Simulation summary

Calculations on TiW12Mo11O48 (space group Cmmm) with r2SCAN+U (remark: the magnetic order is undecided) yield a largest atomic moment of 1.75 μB, a magnetisation of 0.61 T and a lead of parallel spins over the best other order of -1 meV per magnetic atom.
With DFT-HSE06, we obtain for tetragonal ZnCa<sub>2</sub>N<sub>2</sub> (space group I4/mmm, tetragonal) a theoretical band gap of 1.64 eV. As measured, it has a band gap of 1.6 eV (crystalline ZnCa2N2, powder).